First-principles data

formula	symmetry	case	functional	theoretical minimum vertical band gap [eV]	expt.
trigonal ZnMgO2	P3m1	(0001) in-plane biaxial strain of +1%	DFT-LDA	1.508	ZnMgO2 (alloy, P63mc): band gap = 4.5 eV (film)